Simulation summary

* Zn₂AlO₂N (Cmc2₁, no. 36), temp. 600 K: r2SCAN meta-GGA median mean free path of heat-carrying phonons 93 nm, median vg of heat-carrying phonons 3.3 km s⁻¹, median τph (heat carriers) 22 ps
* ZnCr5Se8 (F-43m), at 600 K: r2SCAN meta-GGA phonon frequency at which cumulative κ_lat reaches 50% of the total 42 cm-1, phonon frequency at which cumulative κ_lat reaches 90% of the total 98 cm-1
* V₂MoF₈ (C2/m, no. 12), temp. 300 K: r2SCAN+U median mean free path of heat-carrying phonons 25 nm, median vg of heat-carrying phonons 2.7 km s⁻¹, median τph (heat carriers) 8.8 ps
* TiZnGaAl (Pmmm): r2SCAN meta-GGA resistivity at 300 K with current parallel to a 6.7 μΩ-cm, ρ (I ∥ b) at 300 K 7.6 μΩ-cm, resistivity parallel to c at 300 K 7.2 μΩ-cm
* erniggliite (Tl₂SnAs₂S₆), temp. 300 K: r2SCAN+rVV10 κL along a in a single 100 nm grain 0.78 W/m·K, lattice thermal conductivity κL of an individual 100 nm crystallite along the b axis 0.78 W/m·K, intragranular κ_lat along the c axis (grain size 100 nm) 0.29 W/m·K
* Sc4SbS2 (Cmcm): r2SCAN meta-GGA calculated energy band gap 0.0 eV
* ZnMnIn₄S₈ (Cm, no. 8), temp. 300 K: r2SCAN+rVV10 cubic anharmonic force as a percentage of the harmonic force at classical thermal displacements 20, four-phonon share of heat-carrying phonon scattering in per cent 9, 100 × κC/(κP + κC) 3
* MgFe₂O₄ (Cmcm, no. 63): r2SCAN+U and HSE06 electronic contribution to the dielectric constant 5.12, vibrational part of the static dielectric constant 26.8, n 2.26, birefringence 0.047, sub-bandgap reflectance 0.150, electronic polarizability volume 9.44 Å³ per formula unit; vs expt.: MgFe2O4 (magnesioferrite, Fd-3m): refractive index 2.39 (at 589 nm)
* SrLa₂O₄ (Fd-3m, no. 227), temp. 300 K: r2SCAN meta-GGA phonon frequency at which cumulative κ_lat reaches 50% of the total 41 cm-1, phonon frequency at which cumulative κ_lat reaches 90% of the total 105 cm-1
* CoF₂ (P4₂/mnm, no. 136): r2SCAN+U and HSE06 ε(0) 6; vs expt.: static permittivity 5.79 (rutile, single crystal, in the basal plane, 300 K, infrared reflectivity)
* Zn₂Ga₂O₅ (R3m, no. 160): r2SCAN meta-GGA (remark: signs depend on the cell's orientation) piezoelectric strain tensor component d15 0.1 pC/N, piezoelectric strain tensor component d22 2.3 pC/N, piezoelectric strain tensor component d31 -0.1 pC/N, piezoelectric strain tensor component d33 0.2 pC/N
* RuSi₂ (Cmce, no. 64): r2SCAN meta-GGA (remark: without LO-TO splitting) ω_max(Γ) 476 cm-1
* Ba2CaAg2S4 (C2/m): r2SCAN+rVV10 rms atomic displacement of silver per Cartesian direction at 298 K 0.136 Å, rms atomic displacement of barium per Cartesian direction at 298 K 0.099 Å, rms atomic displacement of calcium per Cartesian direction at 298 K 0.100 Å, rms atomic displacement of sulfur per Cartesian direction at 298 K 0.099 Å
* WS2 (P-6m2): r2SCAN+rVV10 and r2SCAN band center of the strongest IR absorption 356 cm-1, intensity of the strongest IR band 6.15 km/mol, total infrared absorption intensity 6.75 km/mol, highest longitudinal-optic (LO) polar mode frequency 439 cm-1
* BaCa₂Bi₂ (P-3m1, no. 164): r2SCAN+rVV10 average phonon frequency of the Ba atoms 72 cm-1, average phonon frequency of the Ca atoms 158 cm-1, average phonon frequency of the Bi atoms 67 cm-1
* LuBiO3 (R3c), at 300 K: r2SCAN meta-GGA 50% thermal conductivity accumulation frequency at 100 nm grain size 49 cm-1, 90% thermal conductivity accumulation frequency at 100 nm grain size 162 cm-1